Calculated properties

Calculations on V2AuSe4 (Cm) with r2SCAN+rVV10 yield a sliding energy barrier of 2.21 meV Å⁻² and a sliding energy barrier (higher value if there are two interlayer gaps) of 2.21 meV Å⁻².
With DFT-r2SCAN, we obtain for spinel mercury chromium sulfide a rigidity modulus of 34 GPa and a Young's modulus of elasticity of 91 GPa.
With DFT-r2SCAN, we obtain for Ho5Ir3 (P63/mcm) a V/N of 23 Å^3/atom.
With r2SCAN+rVV10, we obtain for KCs2Sb2Cl9 (P-3m1) a rigidity modulus of 8 GPa and a Young's modulus of elasticity of 20 GPa.
Calculations on WTi2O6 (P2_1/c) with r2SCAN+U yield an E_form of -2.9 eV per atom.
With DFT-r2SCAN, we obtain for a S_i center in Ti3GaN2 (P6_3/mmc) a binding energy (BE) of one additional S atom of -1.85 eV, an excess volume of the cell with one added S atom over the pristine cell of 7.7 Å3 and a change in total cell magnetisation on addition of one sulfur atom of 0.00 μB.
Calculations on MoSc7Y8O24 (P-1) with r2SCAN0 yield a theoretical energy band gap of 4.7 eV.
Calculations on NiBaAs2 (Cmcm) with DFT-r2SCAN yield a V/N of 22 Å^3/atom.
With r2SCAN+rVV10, we obtain for the Bi4Ba3O12 (211) surface (Im-3m) a surface energy per unit area of 1.0 J m⁻².
With DFT-r2SCAN, we obtain for stannite silver zinc tin sulfide a bulk modulus B of 62 GPa.
Calculations on the Pd17Ba2 (0001) surface (R-3m) with DFT-r2SCAN yield a surface energy per unit area of 1.4 J m⁻².
With DFT-r2SCAN, we obtain for Ir2Nb2Pr (I4/mmm) (remark: 4f levels left out) a theoretical energy band gap of 0.0 eV.
With DFT-PBEsol, we obtain for a dilute Co solute in MoRu3 (P63/mmc) a solution energy of Co of 0.03 eV, a Co solution enthalpy at saturation of 0.17 eV and a V(cell with one Co solute) − V(pristine cell) of -3.1 Å3.
Calculations on Ga5CuSe8 (P-42m) with DD-RSH-CAM with spin-orbit coupling yield a theoretical energy band gap of 1.9 eV.
With DFT-r2SCAN, we obtain for SrAl2S4 (strontium thioaluminate) (Cccm) an energy of the next band above the CBM at the same k-point, relative to the CBM of 0.22 eV, a minimum splitting between the top two valence bands near the VBM of 0.00 eV, a mh* along the lightest direction of 0.62 m₀, a hole effective mass in the heaviest direction of 1.72 m₀, a magnitude of the exchange splitting of the valence band edge of 0.00 eV and an energy separation between the highest and second-highest valence bands at the VBM k-point of 0.00 eV.
Calculations on Al7InGd8O24 (P-1) with DFT-r2SCAN yield a bulk modulus B of 199 GPa.
With r2SCANh, we obtain for Zn12Ge5O20(CO4) (P1) a V/N of 13 Å^3/atom.
Calculations on Zn2TiGe (P4/mmm) with DFT-PBEsol yield an E_form of -0.3 eV per atom.
With DFT-r2SCAN, we obtain for Cu2NiLi (Cmmm) a D_calc of 7.19 g/cc, a formation energy ΔEcp relative to the most competing phases of 28 meV/atom, a cohesive energy (E_coh) of 3.50 eV per atom and a Fermi-level density of states of 0.44 per eV per atom.
With DFT-HSE06, we obtain for Cu2ZnSiSe4 (copper zinc silicon selenide) (Pmn2_1) a theoretical smallest valence-to-conduction band separation at the same k-point of 1.68 eV and a theoretical energy gap including spin-orbit interaction of 1.64 eV. In the lab, it shows a smallest direct gap of 2.35 eV (wurtz-stannite, 300 K) and a band gap of 2.2 eV (orthorhombic, wurtzite-derived).
With DFT-r2SCAN, we obtain for SnZrPd2 (Fm-3m) a magnetic moment per atom of 0.0 Bohr magnetons per atom.
With DFT-r2SCAN, we obtain for W3TaB4 (Pmm2) a D_calc of 15.26 g/cc, a formation energy ΔEcp relative to the most competing phases of 11 meV/atom, a cohesive energy (E_coh) of 7.58 eV per atom and a Fermi-level density of states of 0.31 per eV per atom.
Calculations on the (010) surface of Ca2SnO4 (Pbam) with DFT-r2SCAN yield a surface energy per unit area of 1.4 J m⁻².
Calculations on the TbMg4O10B3 (010) surface (Cm) with band alignment (HSE06, as a correction to r2SCAN) (remark: from the mean of two faces 0.9 eV apart; a learned potential puts a cut that couldn't be used 0.34 J/m² lower; the crystal distorts in a learned potential; 4f levels left out) yield a HSE06 conduction band offset relative to GaN of 1.19 eV, a valence-band discontinuity ΔEv seen by holes from GaN (HSE06 hybrid functional) of 1.50 eV and a limiting band-offset barrier for carriers from GaN at the most stable face (HSE06) of 1.19 eV.
With r2SCAN+rVV10, we obtain for the Rb3Br2Cl (001) surface (I4/mmm) an E_vac − E_CBM (semilocal DFT) of 1.38 eV and a semilocal IP of 6.33 eV.
Calculations on MnAgBr4 (P2_1/c) with DFT-HSE06 yield a theoretical energy band gap of 0.2 eV.
Calculations on PdMgLiSb (F-43m) with DFT-r2SCAN yield a D_calc of 6.27 g/cc, a formation energy ΔEcp relative to the most competing phases of 91 meV/atom, a cohesive energy (E_coh) of 3.09 eV per atom and a Fermi-level density of states of 0.10 per eV per atom.
With DFT-HSE06, we obtain for Rb3PdNb4(PO4)8 (P1) an E_form of -2.4 eV per atom.
With HSE06 (on a learned potential's structures, which DFT didn't relax again where its forces were small, with any size correction from that potential's own relaxations, and in HSE06's lattice), we obtain for orthorhombic CaTiO3 (Pnma) (remark: here with no correction for the supercell's size) a HSE06 migration energy for vacancy-mediated O diffusion along the most favorable pathway of 0.35 eV.
With r2SCAN+U, we obtain for MnTi2O4 (I41/a) a D_calc of 4.38 g/cc and a formation energy ΔEcp relative to the most competing phases of -2 meV/atom. In experiments on MnTi2O4 (spinel, Fd-3m), the density is 4.37 g/cm³ (pycnometry).
Calculations on LaY7O12 (C2/c) with DFT-HSE06 yield a theoretical energy band gap of 5.6 eV.
With HSE06+D3, we obtain for CsYCdSe3 (Cmcm) a V/N of 30 Å^3/atom. In the lab, CsYCdSe3 (Cmcm) shows a volume of 30.91 Å³/atom (153 K, diffraction).